Calculated properties

We ran PBE on the (11-20) facet of ScGaN2 in #156 (10.2 Å film) and found that its CBM depth below vacuum is 2.49 eV.

We ran HSE06@PBE on the (010) facet of SnSi5 in #44 (11.9 Å film, hydrogen-capped) and found that its CBM depth below vacuum is 3.39 eV.

When a 2D slab of GeSb2Se2Te2 in #160 (2 layers) is calculated with HSE06 (remark: doubtful), the CBM depth below vacuum is 4.53 eV.

When a 2D slab of Sb2Se2Te in #160 (2 layers) is calculated with HSE03 (remark: doubtful), the CBM depth below vacuum is 4.21 eV.

We ran PBE0@PBE on a 2D slab of InSe and found that its CBM depth below vacuum is 3.12 eV.

When the (010) facet of TiGeO4 in #65 (9.8 Å film) is calculated with PBE, the CBM depth below vacuum is 6.72 eV.

We ran optB88-vdW on the (100) facet of SrZrO3 in #62 (8.7 Å film) and found that its CBM depth below vacuum is 2.32 eV.

We ran r2SCAN on the (001) surface of AlTaO4 in C2/m (6.2 Å film) and found that its CBM depth below vacuum is 2.35 eV.

We ran HSE06@PBE on Ge on a lattice site (Ge_P) in a sheet of P (1 in 32) and found that its CBM depth below vacuum is 5.05 eV.

We ran HSE06@PBE on the (100) facet of SiGe in #44 (7.9 Å film, hydrogen-capped) and found that its CBM depth below vacuum is 3.09 eV.

When the (100) facet of low cristobalite (SiO2) (5.1 Å film) is calculated with HSE06@PBE, the CBM depth below vacuum is 2.36 eV. Experiment gives SiO2 (amorphous) an electron affinity of 0.9 eV (298 K).

We ran PBE on the (11-20) facet of α-LiAlO2 in #166 (5.7 Å film) and found that its CBM depth below vacuum is 2.46 eV.

When a sheet of HgSO4 in Pmn21 (1 layer) is calculated with revPBE+D3(BJ), the CBM depth below vacuum is 4.96 eV.

We ran PBE+rVV10L on the (100) facet of HfO2 in #137 (3.6 Å film) and found that its CBM depth below vacuum is 2.35 eV. In experiments on HfO2 (phase not stated), the electron affinity is 2.7 eV.

We ran PBE+D3(BJ) on the (11-20) facet of Si2CGe in #156 (3.4 Å film) and found that its CBM depth below vacuum is 4.35 eV.

We ran r2SCAN+D4 on the (10-10) facet of wurtzite MgTe (16.0 Å film) and found that its CBM depth below vacuum is 3.13 eV.

We ran HSE06 on a 2D slab of BiScSTe2 in #160 (1 layer) (remark: doubtful) and found that its CBM depth below vacuum is 4.81 eV.

When the (11-20) facet of CdHgTe2 in #156 (11.5 Å film) is calculated with PBE+D3, the CBM depth below vacuum is 4.13 eV.

When the (010) facet of GaAlS3 in #9 (12.8 Å film) is calculated with r2SCAN, the CBM depth below vacuum is 4.15 eV.

When the (100) facet of MgZn2O3 in #5 (9.7 Å film) is calculated with PBEsol, the CBM depth below vacuum is 3.90 eV.

We ran r2SCAN+rVV10 on a 2D slab of PbBr2 in #166 (3 layers) and found that its CBM depth below vacuum is 4.20 eV.

We ran LAK on a neutral Te vacancy (V_Te) (site 5 of 6) in a sheet of BiSb3Te6 (20-atom cell) (remark: doubtful) and found that its CBM depth below vacuum is 4.20 eV.

We ran r2SCAN+D4 on the (11-20) surface of wurtzite ZnSe in P63mc (6.1 Å film) and found that its CBM depth below vacuum is 3.37 eV. Experiment gives ZnSe (cubic, F-43m) an electron affinity of 4.09 eV.

We ran PBEsol on the (11-20) facet of Pb4SnSeTe4 in #160 (9.1 Å film) and found that its CBM depth below vacuum is 3.95 eV.

When the (10-10) surface of wurtzite CdTe in P63mc (8.1 Å film) is calculated with HSE06, the CBM depth below vacuum is 3.69 eV. When CdTe (zinc blende, F-43m) is measured, the electron affinity is 4.28 eV (300 K).

When a (010) film of YScInN3 (about 7 Å thick (on the ordered crystal's own axes), with La for the outermost Y) is calculated with PBE, the CBM depth below vacuum is 2.13 eV.

We ran PBE on the (0001) facet of RbMo3Te3 in #176 (9.1 Å film) and found that its CBM depth below vacuum is 4.07 eV.

When a neutral Hf vacancy (V_Hf) (next to 1 S and 5 Se) in a sheet of HfSSe (27-atom cell) is calculated with PBEsol (remark: doubtful), the CBM depth below vacuum is 4.86 eV.

We ran HSE06@PBE on the (010) facet of LiBO2 in #14 (8.7 Å film) and found that its CBM depth below vacuum is 0.88 eV.

When a 2D slab of GeS2 in #137 (1 layer) is calculated with HSE06@PBE, the CBM depth below vacuum is 3.76 eV.

We ran HSE06@PBE on the (11-20) surface of PbCdSTe in R3m (6.4 Å film) and found that its CBM depth below vacuum is 3.01 eV.

We ran PBEsol on the (100) surface of tetragonal SrTiO3 in I4/mcm (8.2 Å film) and found that its CBM depth below vacuum is 3.73 eV. As measured, SrTiO3 (perovskite, Pm-3m) has an electron affinity of 4.1 eV (single crystal).